Simulation summary

With r2SCAN, we obtain for PaP3 (protactinium phosphide) (No. 194) an atomic volume of 18.4 Å³/atom.

With r2SCAN+rVV10, we obtain for NbS2Cl2 (No. 8) an atomic volume of 21.1 Å³/atom. Experiment gives NbS2Cl2 (C2/m) a volume of 21.90 Å³/atom (diffraction).

Calculations on intermetallic Ba4HgBi2 (No. 140) with r2SCAN+rVV10 yield an atomic volume of 42.3 Å³/atom.

With r2SCAN+rVV10, we obtain for intermetallic Li2ZrBi2 (No. 164) an atomic volume of 24.3 Å³/atom.